Computed values

[HSEsol] KPrSiS4 (P21): mean atomic volume = 25.3 Å3/atom
[DFT-r2SCAN] Fe1 Ni1 P1 (I-4m2): mean atomic volume = 12.1 Å3/atom
[DFT-r2SCAN] Al1 Mo4 S8 (F-43m): mean atomic volume = 18.0 Å3/atom [measured: volume = 17.65 Å³/atom (diffraction)]
[DFT-r2SCAN] ZrPd2Be (Fm-3m): mean atomic volume = 15.4 Å3/atom
[r2SCAN+U+rVV10] Cr1 F5 K2 (P4/mmm): mean atomic volume = 16.4 Å3/atom
[DFT-r2SCAN] H2 Ni1 O2 Sr2 (Fmmm): mean atomic volume = 15.1 Å3/atom
[r2SCAN+U] Ca1 Fe2 La1 O6 (R-3): mean atomic volume = 11.5 Å3/atom [measured: Ca1 Fe2 La1 O6 (P-1): volume = 12.11 Å³/atom (diffraction)]
[DFT-r2SCAN] delafossite AgRhO2 (R-3m): mean atomic volume = 12.8 Å3/atom